Calculated properties

Within DFT (PBE), InLiO (space group C2/m, No. 12) is found to have an average volume per atom of 18 Å3/atom. FePtNi2 (space group Pmmm, No. 47) was studied in EAM (force field), where its average volume per atom equals 12 Å3/atom. LiCdH2 (space group P4/mmm, No. 123) (at p = 10 GPa) was studied in DFT (PBEsol), where its average volume per atom equals 10 Å3/atom. HfZrS2Se2 (space group C2) (C2 order with 67% unlike pairs) was studied in DFT (PBEsol), where its average volume per atom equals 30 Å3/atom. Within DFT (PBEsol), CoNi2Si6 (space group Immm) (at 5 GPa) is found to have an average volume per atom of 12 Å3/atom. Within r2SCAN meta-GGA, Zr3Hf3N8 (space group Imm2) is found to have an average volume per atom of 13 Å3/atom. Within DFT (PBEsol), Mg2ZrSnO6 (space group Fm-3m) is found to have an average volume per atom of 13 Å3/atom. Within DFT (PBEsol), Cu2Te (space group F-43m, No. 216) is found to have an average volume per atom of 18 Å3/atom. Within PET-OMAD-S+D3(BJ) (machine-learned potential), CuSbCl4 (space group C2/m, No. 12) is found to have an average volume per atom of 23 Å3/atom. Within PET-OMat-S (machine-learned potential), Ta5TiC2N4 (space group Cm, No. 8) is found to have an average volume per atom of 12 Å3/atom. Within PET-OMat-S (machine-learned potential), Rb5Cl3Br2 (space group Immm, No. 71) is found to have an average volume per atom of 40 Å3/atom. Nb3P (space group I-42m) (at 10 GPa) was studied in DFT (PBEsol), where its average volume per atom equals 15 Å3/atom. Fe7Ni (space group C2/m, No. 12) (+0.8% uniaxial strain parallel to [100]) was studied in PET-OMat-S (machine-learned potential), where its average volume per atom equals 12 Å3/atom. Y3Mn2Tl4Ga5 (space group Immm, No. 71) was studied in DFT (PBE), where its average volume per atom equals 21 Å3/atom. Ge3SnO8 (space group Immm, No. 71) was studied in rigid-ion Morse (force field), where its average volume per atom equals 10 Å3/atom. Within DFT (PBEsol), LaYSc2O6 (space group P3m1, No. 156) is found to have an average volume per atom of 13 Å3/atom. YSc2InN4 (space group Cccm, No. 66) was studied in PET-OMAD-S (machine-learned potential), where its average volume per atom equals 12 Å3/atom. Within DFT-LDA, In2GaSb3 (space group I-4m2, No. 119) is found to have an average volume per atom of 32 Å3/atom. Cd5HgS2Se4 (space group P3m1, No. 156) was studied in PBE+D3, where its average volume per atom equals 27 Å3/atom. In2ScGaO6 (space group R3, No. 146) (-1.6% uniaxial strain parallel to [11-20]) was studied in DFT (PBE), where its average volume per atom equals 12 Å3/atom. Ge3Sb2S3Te3 (space group Cm, No. 8) was studied in SevenNet-l3i5 (machine-learned potential), where its average volume per atom equals 29 Å3/atom. Within DFT (PBE), Ni2HgSi (space group P4/mmm) (at 12 GPa) is found to have an average volume per atom of 13 Å3/atom. Within DFT (PBEsol), Y3In2Al3N8 (space group Cm, No. 8) ((001) in-plane biaxial strain of -1.6%) is found to have an average volume per atom of 12 Å3/atom. Within PET-OMat-S (machine-learned potential), MgLuIn3Tl3 (space group P-4m2, No. 115) is found to have an average volume per atom of 26 Å3/atom. Within PET-MAD-S 1.6 (machine-learned potential), ReBiO4 (space group Cmcm, No. 63) (-2% uniaxial strain parallel to [001]) is found to have an average volume per atom of 13 Å3/atom. Experiment gives unstrained ReBiO4 (Cmcm) a volume of 13.20 Å³/atom (diffraction). Ga3AlAs4 (space group P3m1, No. 156) was studied in DFT-LDA, where its average volume per atom equals 22 Å3/atom. Within DFT (PBEsol), AlZrN2 (space group R-3m, No. 166) is found to have an average volume per atom of 10 Å3/atom. Ga3AlN4 (space group Pmc21, No. 26) (-1.5% uniaxial strain parallel to [100]) was studied in GFN1-xTB (tight binding), where its average volume per atom equals 13 Å3/atom. Within DFT (PBEsol), SnSiGe2 (space group R3m) is found to have an average volume per atom of 25 Å3/atom. TlInSe2 (space group I4/mcm, No. 140) was studied in DFT (PBE), where its average volume per atom equals 30 Å3/atom. Experimentally, it has a volume of 27.90 Å³/atom (diffraction). Within PET-OMat-S (machine-learned potential), Cs2FeS2 (space group Ibam, No. 72) is found to have an average volume per atom of 33 Å3/atom. In2AsP (space group P-4m2, No. 115) (-1% uniaxial strain parallel to [001]) was studied in DFT (PBE), where its average volume per atom equals 28 Å3/atom.